half-Heusler BiPdGd by r2SCAN+rVV10 → cell parameter a 6.694 Å; vs measured: a = 6.68 Å (single crystal, XRD on crystal facets)
Ni3Si [Pm-3m] by revTPSS → cell parameter a 3.454 Å; vs measured: a = 3.504 Å (Cu3Au type)
C40 CrSi2 [P6222] by r²SCAN → cell parameter a 4.362 Å, lattice parameter c 6.310 Å; vs measured: a = 4.431, c = 6.364 Å (single crystal, XRD)
Mo₃Zn₂O₈ [P6₃mc, #186] by vdW-DF-cx → cell parameter a 5.758 Å, lattice parameter c 9.923 Å; vs measured: a = 5.773, c = 9.912 Å (18 K, diffraction)
CsLiSO₄ (cesium lithium sulfate) [Pnma, #62] by RPBE → cell parameter a 9.311 Å, b-axis lattice constant 5.635 Å, lattice parameter c 9.876 Å; vs measured: a = 8.809, b = 5.449, c = 9.444 Å (diffraction, on the paper's own axes)
Li₂SiO₃ (lithium metasilicate) [Cmc2₁, #36] by HSE → cell parameter a 9.365 Å, lattice parameter c 4.676 Å; vs measured: a = 9.36, b = 5.395, c = 4.675 Å (diffraction, on the paper's own axes)
ilmenite magnesium titanate by HSE → cell parameter a 5.041 Å, lattice parameter c 13.876 Å; vs measured: a = 5.054, c = 13.898 Å (geikielite, ilmenite type, 299 K, X-ray diffraction)
Lu₅Ge₃ [P6₃/mcm, #193] by rVV10 → cell parameter a 8.320 Å, lattice parameter c 6.222 Å; vs measured: a = 8.24, c = 6.17 Å (hexagonal)